DFT results

formula & symmetry & case & theory & remark & volume [Å3/atom] & expt. \\
\hline
MgCd3Zn3S7 & R3m & - & r2SCAN+D4 & - & 22 & - \\
KRb3Cl4F4 & Amm2 & - & vdW-DF-C09 & - & 23 & - \\
niobium hemicarbide & P-3m1, trigonal & -1.2% uniaxial strain along [0001] & CHGNet 0.3.0 (machine-learned potential) & - & 14 & - \\
KRb3Sr4Bi4 & I4mm & +3.6% biaxial strain in the (001) plane & SevenNet-0+D3(BJ) (machine-learned potential) & doubtful: it relaxed to a cell whose proportions differ from the given one's by over 8% & 47 & - \\
gold & Cmcm, orthorhombic & - & DFT-PBEsol & - & 17 & Au (Fm-3m): volume = 16.88 Å³/atom (293 K, diffraction) \\
SnAu & Pnma, orthorhombic & - & DFT-HSE06 & - & 22 & SnAu (P63/mmc): volume = 22.35 Å³/atom (diffraction) \\
Ga$_{2}$In$_{5}$Sb$_{7}$ & I-4m2, tetragonal & - & DFT-r2SCAN & - & 33 & - \\
AuAg$_{2}$Ta$_{3}$ & C2/m, monoclinic & - & DFT-HSE06 & - & 17 & - \\